Ru, at p = 3 GPa / PBEsol / bulk modulus B0 364 GPa [experimental value: Ru (hexagonal, P63/mmc) at ambient pressure: bulk modulus = 321 GPa]
KSnAs [P63mc] / PBEsol / cell volume per atom 31.0 Å3/atom [experimental value: volume = 31.21 Å³/atom (diffraction)]